DFT results

r²SCAN+U run on Co1 Cu1 Fe1 Ni1 O4 (space group P21/m) finished: volume = 10.4 Å³ per atom
r²SCAN run on H6 Mn1 Na2 V1 (space group Fm-3m) finished: volume = 10.3 Å³ per atom
r²SCAN+rVV10 run on Nb2 Ta1 Te5 (space group Pnma) finished: volume = 25.9 Å³ per atom
r²SCAN+rVV10 run on Al2 Cu1 P5 Sn2 (space group P21212) finished: volume = 21.6 Å³ per atom
r²SCAN+rVV10 run on ordered Hg0.4Cd0.6Se (space group P3m1) finished: volume = 28.6 Å³ per atom
r²SCAN+rVV10 run on phosphonium bromide (PH4Br) (space group P4/nmm) finished: volume = 12.7 Å³ per atom
r²SCAN+rVV10 run on Cu1 S4 Sb1 Sn1 (space group Pnma) finished: volume = 21.7 Å³ per atom
r²SCAN run on Cu1 Ir1 O2 (space group P-1) finished: volume = 11.0 Å³ per atom
r²SCAN+U+rVV10 run on Bi2 Co1 O5 (space group C2/m) finished: volume = 12.6 Å³ per atom
r²SCAN run on Al1 B24 Ga5 Mo12 Ta6 (space group Pmm2) finished: volume = 10.3 Å³ per atom
r²SCAN run on Ca1 La3 Ni1 Pd11 (space group Fmm2) finished: volume = 17.9 Å³ per atom
r²SCAN run on La2In3N5 (space group P63/mmc) finished: volume = 17.7 Å³ per atom
r²SCAN run on Li1 Mg1 N8 Sc5 V2 (space group P31m), spin-unpolarized finished: volume = 10.4 Å³ per atom
r²SCAN+U+rVV10 run on F7 Fe1 Re1 (space group P-1) finished: volume = 13.4 Å³ per atom
r²SCAN run on Al1 Be4 Sc1 (space group F-43m) finished: volume = 11.6 Å³ per atom
r²SCAN run on Ag3 Cu1 Ni1 (space group P-3) finished: volume = 14.8 Å³ per atom
r²SCAN+U run on Mo1 O5 V2 (space group C2/c) finished: volume = 11.0 Å³ per atom
r²SCAN+rVV10 run on Ge1 Mn2 Te2 V1 (space group Cmcm) finished: volume = 21.0 Å³ per atom
r²SCAN run on Cu3 Nb2 V5 (space group P21/m) finished: volume = 13.8 Å³ per atom
r²SCAN+U run on O2 Pt1 V1 (space group Pm) finished: volume = 12.0 Å³ per atom
r²SCAN run on N6 Ta3 Y1 (space group C2/m) finished: volume = 13.9 Å³ per atom
r²SCAN+rVV10 run on As1 Sb1 Se4 (space group P21) finished: volume = 26.9 Å³ per atom
r²SCAN run on F7 Ga1 Hf1 (space group P21/c) finished: volume = 12.1 Å³ per atom
r²SCAN+rVV10 run on rhodium ditelluride (RhTe2) (space group Pnma), spin-unpolarized finished: volume = 24.2 Å³ per atom [experiment: RhTe2 (Pa-3): volume 22.27 Å³/atom (diffraction)]